We ran HSE06 on SnGeO$_{3}$ (R$\bar{3}$, no. 148) and found that its E$_{form}$ is -1.55 eV/atom. We ran r2SCAN+U+rVV10 on CrOCl (Pmmn) and found that its volume per atom is 15.8 Å3/atom. We ran an independent-particle absorption spectrum (r2SCAN+rVV10, shifted to HSE06's gap) on ordered AuBr$_{0.5}$Cl$_{0.5}$ (Pmma, no. 51) (gap: HSE06, wavelength: 589, thickness: 500) and found that its calculated absorption onset offset E$_{onset}$ − E$_{g}$ is 0.48 eV, its polarization anisotropy of the absorption onset is 0.38 eV, its α(589 nm) is 0.00 per μm, its theoretical maximum solar cell efficiency for a film 500 nm thick is 3.7 %, its real part of the complex refractive index at 589 nm is 2.49 and its birefringence at 589 nm is 0.233. We ran r2SCAN on LiAlWO$_{5}$ (Cc, no. 9) and found that its net spin moment is 0.00 μB per atom. We ran phonons alone in PBEsol, at 300 K on Ca$_{4}$Cd$_{3}$ (I4/mmm, no. 139) and found that its electronic mean free path ℓ at T = 300 K is 9.3 nm. We ran r2SCAN on SrPd$_{2}$P$_{4}$ (I4/mmm, no. 139) and found that its volume per atom is 19.5 Å3/atom. When SrCN2 (phase not stated) is measured, the formation enthalpy is -72.5 kcal/mol (298 K). We ran optB86b-vdW on β-SrCN$_{2}$ and found that its E$_{form}$ is -0.95 eV/atom. We ran r2SCAN, of the electrons alone, at long wavelengths on NaMgBO$_{3}$ (C2/c, no. 15) and found that its n is 1.613 and its birefringence is 0.067. When NaLiBa$_{2}$F$_{6}$ (Fm$\bar{3}$m, no. 225) is calculated with r2SCAN, the ρ$_{calc}$ is 5.12 g/cm³, the E$_{hull}$ (compound itself excluded from the hull) is 44 meV/atom and the cohesive energy per atom is 4.90 eV/atom. We ran HSE06 on Dion–Jacobson layered perovskite CsBiNb2O7 and found that its volume per atom is 15.7 Å3/atom. As measured, K2PdC2 (P-3m1) has a smallest direct gap of 2.55 eV (powder, diffuse reflectance). When K$_{2}$PdC$_{2}$ (P$\bar{3}$m1, no. 164) is calculated with r2SCAN+rVV10, the calculated min. direct gap is 1.58 eV. In the lab, PbWO4 (I41/a) shows a band gap of 3.9 eV (scheelite). When scheelite-type PbWO$_{4}$ is calculated with r2SCAN+rVV10, the calculated E$_{g}$ is 3.54 eV. When NaCu$_{3}$Te$_{2}$ (R$\bar{3}$m, no. 166) is calculated with r2SCAN, the net spin moment is 0.00 μB per atom. When Na$_{2}$PdCuH$_{6}$ (Fm$\bar{3}$m, no. 225) is calculated with PBEsol, the net spin moment is 0.00 μB per atom. We ran HSE06, on the structure from r2SCAN+rVV10, of the electrons alone, at long wavelengths on Sr(BF4)2 (I4/m) and found that its HSE06 refractive index is 1.298 and its birefringence Δn calculated with HSE06 is 0.001. When SrSn$_{3}$Sb$_{4}$ (Pm$\bar{3}$m, no. 221) is calculated with PBE, the E$_{form}$ is -0.09 eV/atom. When Mg$_{4}$Cd$_{2}$In$_{2}$Te (P$\bar{3}$m1, no. 164) is calculated with r2SCAN, the volume per atom is 24.2 Å3/atom. We ran r2SCAN on AgZn$_{2}$InSe$_{4}$ (I$\bar{4}$2m, no. 121) and found that its net spin moment is 0.00 μB per atom. When K$_{2}$Ag$_{2}$SnTe$_{4}$ (Fmm2, no. 42) is calculated with r2SCAN+rVV10, the calculated E$_{g}$ is 0.53 eV. We ran r2SCAN+rVV10 on Cd$_{2}$ZnTe$_{3}$ (Cc, no. 9) and found that its E$_{form}$ is -0.52 eV/atom. We ran r2SCAN+rVV10 on ThSbSe (P4/nmm) and found that its E$_{form}$ is -1.47 eV/atom. We ran PBE on MgPt3 (Pm-3m) and found that its net spin moment is 0.00 μB per atom. We ran r2SCAN+D4 on BiI$_{3}$ (C2/m, no. 12) and found that its net spin moment is 0.00 μB per atom. We ran r2SCAN on TiNi$_{2}$Si$_{2}$ (I4/mmm, no. 139) (remark: the magnetic order is undecided) and found that its largest atomic magnetic moment is 0.12 μ_B, its magnetization is 0.07 T, its abs((N_↑ − N_↓)/(N_↑ + N_↓)) at E$_{F}$ is 15 % and its ferromagnetic stabilization energy relative to the lowest competing magnetic order is 0.8 meV per magnetic atom.